First-principles data

Task: estimate the r²SCAN result for Au4 Cs3 Tl1 [Pmmn, No. 59].
Answer: atomic volume 37.6 Å³ per atom

Task: estimate the r2SCAN+rVV10 result for AsTeI [P3m1].
Answer: atomic volume 31.9 Å³ per atom

Q: What does r²SCAN give for Au1 Cu1 Te2 [Pmm2, No. 25]?
A: The atomic volume is 25.1 Å³ per atom.

As measured, Mn2 O4 Zn1 (I41/amd) has a volume of 10.80 Å³/atom (diffraction).
Task: estimate the r2SCAN+U result for Mn2 O4 Zn1 [I4_1/a, No. 88].
Answer: atomic volume 10.7 Å³ per atom